Simulation summary

1. Ca4B2O6BrCl (P3m1): r²SCAN average electron effective mass 0.53 m_e
2. HgMoO4 (C2/c), -1.2% biaxial strain in the (100) plane: vdW-DF3-opt1 cell volume per atom 13.4 Å^3/atom [observed: unstrained HgMoO4 (C2/c): volume = 13.58 Å³/atom (diffraction)]
3. NaHS (P21/m): HSE12 lowest zone-centre optic mode frequency (negative when imaginary) 81.87 cm-1
4. Sn5SSe3Te (R3m): SevenNet-l3i5 (machine-learned potential) lowest zone-centre optic mode frequency (negative when imaginary) 30.58 cm-1